Calculated properties

With HSE06+D3, we obtain for Ag2HgGa2Te5 (silver mercury gallium telluride) (Cm) a theoretical smallest valence-to-conduction band separation at the same k-point of 0.45 eV, a mass density of 6.59 g/cc and an energy relative to competing phases of 25 meV atom⁻¹.
Calculations on sodium tin tribromide (R3c) with HSE06 yield a theoretical smallest valence-to-conduction band separation at the same k-point of 3.11 eV.
With HSE06, we obtain for LiBaInAs2 (I-4m2) a theoretical smallest valence-to-conduction band separation at the same k-point of 0.91 eV, a mass density of 5.41 g/cc and an energy relative to competing phases of -44 meV atom⁻¹.
Calculations on TeSeO4 (P-4) with HSE06 yield a theoretical smallest valence-to-conduction band separation at the same k-point of 4.24 eV.
Calculations on huntite-type thulium aluminium borate with HSE06 (remark: 4f levels left out) yield a theoretical smallest valence-to-conduction band separation at the same k-point of 7.70 eV.
Calculations on ScAl3O6 (scandium aluminum oxide) (Cm) with HSE06 yield a theoretical smallest valence-to-conduction band separation at the same k-point of 6.37 eV.
Calculations on CsPtBr3 (cesium platinum bromide) (C2/m) with HSE06 yield a theoretical smallest valence-to-conduction band separation at the same k-point of 2.88 eV.
Measurements on KBiSe2 (alloy, Fm-3m) find a band gap of 0.84 eV (diffuse reflectance). Calculations on α-NaFeO2-type KBiSe2 with HSE06 yield a theoretical smallest valence-to-conduction band separation at the same k-point of 2.10 eV.
Calculations on NbS2Cl2 (C2/m) with r2SCAN+D4 yield a theoretical smallest valence-to-conduction band separation at the same k-point of 1.67 eV.
Calculations on bismuth tribromide (Immm) with HSE06 yield a theoretical smallest valence-to-conduction band separation at the same k-point of 2.21 eV.
With HSE06, we obtain for In2ZrCl6 (indium zirconium chloride) (P-31m) a theoretical smallest valence-to-conduction band separation at the same k-point of 3.01 eV.
Calculations on CeZnAsN (P4/nmm) with HSE06 yield a theoretical smallest valence-to-conduction band separation at the same k-point of 0.78 eV.
With HSE06, we obtain for thortveitite-type Cd2As2O7 (C2/m) a theoretical smallest valence-to-conduction band separation at the same k-point of 4.18 eV.
With r2SCAN+rVV10, we obtain for Al(SCN)S (P-1) a theoretical smallest valence-to-conduction band separation at the same k-point of 3.12 eV.
Calculations on Ra2PdZrO6 (radium palladium zirconium oxide) (Fm-3m) with HSE06 yield a theoretical smallest valence-to-conduction band separation at the same k-point of 2.56 eV.
With HSE06, we obtain for Li3GaAl2O6 (lithium gallium aluminum oxide) (P43212) a theoretical smallest valence-to-conduction band separation at the same k-point of 6.01 eV.
Experiment gives Ag2GeS3 (Cmc21) a smallest direct gap of 2.13 eV (powder, UV-vis diffuse reflectance) and a density of 4.82 g/cm³ (orthorhombic, experimental). With HSE06, we obtain for Ag2GeS3 (Cmc21) a theoretical smallest valence-to-conduction band separation at the same k-point of 1.86 eV, a mass density of 4.69 g/cc and an energy relative to competing phases of -8 meV atom⁻¹.
Experimentally, As2Te3 (C2/m) has a band gap of 1.0 eV (298 K). Calculations on beta-arsenic(III) telluride with HSE06 yield a theoretical smallest valence-to-conduction band separation at the same k-point of 0.56 eV.
In the lab, TeI (α, P-1) shows a band gap of 1.3 eV (single crystal, electrical conductivity vs temperature). With HSE06, we obtain for β-tellurium(I) iodide (C2/m) a theoretical smallest valence-to-conduction band separation at the same k-point of 1.49 eV.
Calculations on CsSb4F13 (I-4) with HSE06 yield a theoretical smallest valence-to-conduction band separation at the same k-point of 6.32 eV.
Calculations on distrontium germanide (Fm-3m) with HSE06 yield a theoretical smallest valence-to-conduction band separation at the same k-point of 0.74 eV.
Calculations on aphthitalite (tripotassium sodium disulfate) with HSE06 yield a theoretical smallest valence-to-conduction band separation at the same k-point of 7.57 eV.
With HSE06, we obtain for AgBSe2 (I-42d) a theoretical smallest valence-to-conduction band separation at the same k-point of 2.56 eV.
Calculations on InGa3Te4 (indium gallium telluride) (R3m) with HSE06+D3 yield a theoretical smallest valence-to-conduction band separation at the same k-point of 1.11 eV, a mass density of 5.79 g/cc and an energy relative to competing phases of 18 meV atom⁻¹.